Computed values

Task: estimate the SG4 result for Cu2SnSTe2 (Imm2, no. 44).
Answer: density of states within about 0.4 eV of the Fermi level 0.270 states/eV per atom

Task: estimate the PBEsol+DMFT result for TiGeO4 (P21) (4 + 4 superlattice).
Answer: largest lasting moment of a d shell in the paramagnet 0.028 μB and largest instantaneous moment of a d shell 1.199 μB

Q: What does DFT-PBEsol give for VCoNiSi3 (R3m)?
A: The volume is 12.9 Å³ per atom.

Q: What does SOGGA give for Co4NiPt (P21/m, no. 11) (4/4 superlattice)?
A: The density of states within about 0.4 eV of the Fermi level is 1.114 states/eV per atom, the spin polarisation near the Fermi level is -57.97 % and the largest spin moment on one atom is 1.725 μB.

Task: estimate the DFT-PBEsol result for TiCoSi (Pnma, no. 62).
Answer: density of states within about 0.4 eV of the Fermi level 0.763 states/eV per atom

Q: What does r2SCAN+D3(BJ) give for NbSeS (R3m, no. 160) (1/1 superlattice)?
A: The volume is 20.6 Å³ per atom.

Task: estimate the MACE-MPA-0 (machine-learned potential) result for TaFe2Ni2Zn (P-4m2, no. 115) (2/2 superlattice).
Answer: volume 12.6 Å³ per atom

Q: What does HSE12 give for wurtzite CdTe (P63mc, no. 186)?
A: The volume is 35.1 Å³ per atom.
Measurements on CdTe (F-43m) find a volume of 34.01 Å³/atom (diffraction).

Task: estimate the SevenNet-0 (machine-learned potential) result for Sc4CoZnAlGa (R-3m) (2 + 2 superlattice).
Answer: bulk modulus 78 GPa

Task: estimate the DFT-PBEsol result for LaPdGe2 (Cmcm, no. 63).
Answer: volume 20.6 Å³ per atom

Task: estimate the DFT-PBEsol result for LaCoPt (Imma, no. 74).
Answer: formation energy -0.51 eV per atom

Task: estimate the vdW-DF-cx result for Sc6In2CN (P4/mmm) (1 + 1 superlattice).
Answer: computed band gap 0.00 eV